Benchmark for C2H6AlF4N5 (Fdd2)

Volume: calculated: r2SCAN+rVV10 9.15 Å³/atom | expt.: 9.29 Å³/atom (293 K, diffraction)